Calculated properties

With r2SCAN meta-GGA, we obtain for Sc2Nb2Fe2SiGe3 [#8] an average volume per atom of 15.8 Å^3/atom.
Measurements on SrSiO3 (C2/c) find a volume of 14.92 Å³/atom (293 K, diffraction). Calculations on SrSiO3 [R-3m] with r2SCAN meta-GGA yield an average volume per atom of 10.7 Å^3/atom.